Cu$_5$Ni$_{12}$La$_2$ (R$\bar{3}$m) was studied in r²SCAN + SOC, where its La orbital moment for magnetization along the c axis equals -0.009 μ_B and its m$_{orb}$(La) for M ∥ a equals -0.005 μ_B.
Within HSE06 + SOC, Si0.4375Ge0.5625/Si0.28125Ge0.59375Sn0.125 on Si0.25Ge0.75(110) (remark: the electron barrier from the first layer into the second missed its lab check) is found to have a CBO (Si$_{0.28125}$Ge$_{0.59375}$Sn$_{0.125}$ relative to Si$_{0.4375}$Ge$_{0.5625}$) of -0.012 eV, a VBO (Si$_{0.4375}$Ge$_{0.5625}$ relative to Si$_{0.28125}$Ge$_{0.59375}$Sn$_{0.125}$) of -0.361 eV and a calculated E$_g$(Si$_{0.28125}$Ge$_{0.59375}$Sn$_{0.125}$) of 0.579 eV.
phosphorene on PbBi2Te4 was studied in HSE06 with a spin-orbit shift, where its calculated E$_g$(PbBi$_2$Te$_4$) equals 0.449 eV and its calculated E$_g$(phosphorene) equals 1.554 eV.
Within r2SCAN meta-GGA, CrSrTeO$_6$ (P312) is found to have an rms vibrational amplitude of strontium in the c direction at 298 K of 0.077 Å, a u$_{rms}$,⊥c(Sr, 298 K) of 0.096 Å, an rms vibrational amplitude of chromium in the c direction at 298 K of 0.083 Å, a u$_{rms}$,⊥c(Cr, 298 K) of 0.066 Å, an rms vibrational amplitude of tellurium in the c direction at 298 K of 0.078 Å and a u$_{rms}$,⊥c(Te, 298 K) of 0.063 Å.
Within r²SCAN + SOC, PtTaTe$_5$ (Cmcm) (remark: The undoped crystal's own electrons and holes change the coefficient by 10 μV/K or more up to 10²¹ per cm³ at 300 K, up to 10²¹ at 600 K and up to 10²¹ at 900 K, and the second set's often at heavier doping and lower temperature too. Those values hang on the overlap, and on giving electrons and holes the same relaxation time. r2SCAN can close a real gap) is found to have a Seebeck tensor component S$_{aa}$ at 300 K without doping of 5 μV/K, a Seebeck tensor component S$_{aa}$ at 600 K without doping of 10 μV/K, a Seebeck tensor component S$_{aa}$ at 900 K without doping of 15 μV/K and an intrinsic Seebeck coefficient along the b axis at 300 K of 22 μV/K.
SnHg$_2$Br$_8$ (C2/m) was studied in r²SCAN+rVV10, where its principal component of the electric field gradient at the mercury site equals -34.1 ×10²¹ V/m², its Hg quadrupolar asymmetry parameter η$_Q$ equals 0.59, its absolute value of the nuclear quadrupole coupling constant of mercury equals 319 MHz and its maximum mercury nuclear quadrupole resonance (NQR) frequency equals 168 MHz.
Within r²SCAN with HSE06 band edges, Te on Ge's site in MgGeTeO6 (P-31c) (in equilibrium with the phases into which the crystal would decompose) (remark: further charges may be stable) is found to have a formation energy E$_f$ of the defect with charge +2 for a Fermi level at the top of the valence band of -3.51 eV, a formation energy E$_f$ of the defect with charge +1 for a Fermi level at the top of the valence band of -0.26 eV and a formation energy E$_f$ of the defect with charge 0 for a Fermi level at the top of the valence band of 3.02 eV.
Within r²SCAN with HSE06 band edges, the Mg$_{Cu}$ defect in Cu$_2$BaO$_2$ (I4$_1$/amd) (in the growth that favours it most) (remark: further charges may be stable) is found to have a formation energy with the Fermi level at midgap of 2.21 eV.
Within BLYP, α-germanium monotelluride (R3m) is found to have a shear modulus (isotropic average) of 7.98 GPa, a polycrystalline elastic modulus E of 19.9 GPa, a ν$_{iso}$ of 0.246, an elastic stiffness coefficient c$_{11}$ of 53.2 GPa, an elastic stiffness coefficient c$_{12}$ of 15.7 GPa and an elastic stiffness coefficient c$_{13}$ of 10.1 GPa. Experiment gives it a shear modulus of 23.4 GPa (ultrasonic pulse-echo time of flight), a Young's modulus of 50.9 GPa (resonant ultrasound spectroscopy at room temperature) and a Poisson's ratio of 0.27 (resonant ultrasound spectroscopy at room temperature).
Within r²SCAN with HSE06 band edges, Ni on W's site in Ca3WO6 (R-3) (site 3a at 0 0 0, in the growth that favours it most) is found to have a formation energy E$_f$ of the defect with charge +1 for a Fermi level at the top of the valence band of 2.61 eV, a formation energy E$_f$ of the defect with charge 0 for a Fermi level at the top of the valence band of 3.57 eV, a formation energy E$_f$ of the defect with charge -1 for a Fermi level at the top of the valence band of 4.82 eV, a formation energy E$_f$ of the defect with charge -2 for a Fermi level at the top of the valence band of 7.00 eV, a formation energy E$_f$ of the defect with charge -3 for a Fermi level at the top of the valence band of 11.27 eV and a formation energy E$_f$ of the defect with charge -4 for a Fermi level at the top of the valence band of 16.02 eV.
Within r²SCAN + SOC, VTiSb (Pmmn) is found to have a magnetocrystalline anisotropy coefficient of 0.26 MJ/m³ and a MCA energy of 0.088 meV per magnetic atom.
Ni on In's site in In4As3P (P-43m) was studied in r²SCAN+rVV10 with HSE06 band edges (remark: further charges may be stable), where its luminescence band width at 300 K for capture of a hole by the defect with charge -1 equals 0.19 eV.
Within r²SCAN + SOC, Ga$_2$Fe$_7$Sc$_3$ (R$\bar{3}$m) is found to have a magnetocrystalline anisotropy coefficient of -0.080 MJ/m³ and a MCA energy of -0.013 meV per magnetic atom.
Within r2SCAN meta-GGA, InRhY$_4$ (C2/c) is found to have a principal component of the electric field gradient at the rhodium site of 10.4 ×10²¹ V/m², a Rh quadrupolar asymmetry parameter η$_Q$ of 0.28, a principal component of the electric field gradient at the indium site of 9.81 ×10²¹ V/m², an In quadrupolar asymmetry parameter η$_Q$ of 0.77, an absolute value of the nuclear quadrupole coupling constant of indium of 183 MHz and a maximum indium nuclear quadrupole resonance (NQR) frequency of 29.0 MHz.
The 193Ir Mössbauer spectrum of La8CoNiIr2 (Cmmm) was studied in r2SCAN meta-GGA, where its Ir Mössbauer ΔE$_Q$ equals -4.24 mm/s, its principal component of the electric field gradient at the iridium site equals -27.0 ×10²¹ V/m² and its Ir quadrupolar asymmetry parameter η$_Q$ equals 0.34.
Within r2SCAN meta-GGA, Ta10Nb (C2/m) is found to have a CIE b* of -4.
The 197Au nuclear gamma resonance (NGR) spectrum of Ga$_2$AuLi$_3$ (I4$_1$/amd) was studied in r2SCAN meta-GGA, where its Au Mössbauer ΔE$_Q$ equals -0.38 mm/s.
Within r2SCAN meta-GGA, Al$_2$AuIr$_2$MnTi$_2$ (P$\bar{4}$m2) is found to have a principal component of the electric field gradient at the manganese site of 0.04 ×10²¹ V/m² and a principal component of the electric field gradient at the gold site of 4.26 ×10²¹ V/m².
amorphous germanium-tellurium-selenium (7 at.% Ge, 24 at.% Te and 69 at.% Se) was studied in r²SCAN+rVV10, where its formation energy E$_f$ equals 0.022 eV atom⁻¹.
amorphous antimony-selenium (37 at.% Sb and 63 at.% Se) was studied in r²SCAN+rVV10, where its mean coordination equals 2.475.
Within r²SCAN with HSE06 band edges, the Nb$_{Y}$ defect in monoclinic yttrium orthoniobate (in the growth that favours it most) (remark: further charges may be stable) is found to have a formation energy E$_f$ of the defect with charge +2 for a Fermi level at the top of the valence band of -6.16 eV, a formation energy E$_f$ of the defect with charge +1 for a Fermi level at the top of the valence band of -2.82 eV and a formation energy E$_f$ of the defect with charge 0 for a Fermi level at the top of the valence band of 1.31 eV.
Within r²SCAN shifted to the HSE06 gap, CsIr(PO4)2 (C2/m) is found to have a direct optical absorption coefficient α at λ = 589 nm of 39 per μm.
Within r²SCAN+U, RuMnO$_4$ (I4$_1$md) is found to have an E_above_hull of 7 meV per atom.
The 197Au nuclear gamma resonance (NGR) spectrum of AuFr (Cmcm) was studied in r2SCAN meta-GGA, where its Au Mössbauer ΔE$_Q$ equals 2.17 mm/s, its principal component of the electric field gradient at the gold site equals 18.8 ×10²¹ V/m² and its Au quadrupolar asymmetry parameter η$_Q$ equals 0.73.
HgRb$_6$Se$_4$ (P6$_3$mc) was studied in r²SCAN+rVV10, where its principal component of the electric field gradient at the mercury site equals 2.15 ×10²¹ V/m², its Hg quadrupolar asymmetry parameter η$_Q$ equals 0.00, its absolute value of the nuclear quadrupole coupling constant of mercury equals 20.1 MHz and its maximum mercury nuclear quadrupole resonance (NQR) frequency equals 10.0 MHz.
Within r²SCAN with HSE06 band edges, the Lu$_{i}$ defect in ScLu$_3$O$_6$ (R$\bar{3}$) (in the growth that favours it most) is found to have a formation energy with the Fermi level at midgap of 0.18 eV.
Within r²SCAN + SOC, Mn2Pt3Zn (P4/mmm) is found to have a Mn orbital moment for magnetization along the c axis of 0.029 μ_B and a m$_{orb}$(Mn) for M ∥ a of 0.022 μ_B.
Within r²SCAN + SOC, Ir$_2$V$_2$Ca (I4/mmm) is found to have a V orbital moment for magnetization along the c axis of -0.024 μ_B and a m$_{orb}$(V) for M ∥ a of -0.017 μ_B.
The 197Au Mössbauer spectrum of Na2Li3AuO4 (C2/m) was studied in r2SCAN meta-GGA, where its Au Mössbauer ΔE$_Q$ equals 3.03 mm/s, its principal component of the electric field gradient at the gold site equals 28.5 ×10²¹ V/m² and its Au quadrupolar asymmetry parameter η$_Q$ equals 0.08.
Within r2SCAN meta-GGA, MnZnB (Cmcm) (remark: With all its spins parallel, the crystal lies 111 meV per spin above this order in r2SCAN, which is far less than in the model. So its spins don't follow the model, and none of these values can be relied on) is found to have a T$_{CW}$ of -1340 K.
Within HSE06 hybrid DFT, the Cu$_{i}$ defect in a-Nb$_2$O$_5$ (remark: this method failed its lab check; a learned potential made the glass; the carrier often lies away from the defect) is found to have a standard deviation over sites of the 0/-1 transition level above the valence band edge of 0.23 eV.
The Tm$_{Zn}$ defect in ZnSiSb$_2$ (I$\bar{4}$2d) was studied in r²SCAN+rVV10 with HSE06 band edges, where its E$_{ZPL}$ (hole capture, initial charge 0) equals 0.68 eV, its reorganization energy for hole capture by the q = 0 defect equals 0.18 eV, its vertical emission energy for radiative hole capture by the 0 state equals 0.51 eV and its luminescence band width at 300 K for capture of a hole by the defect with charge 0 equals 0.23 eV.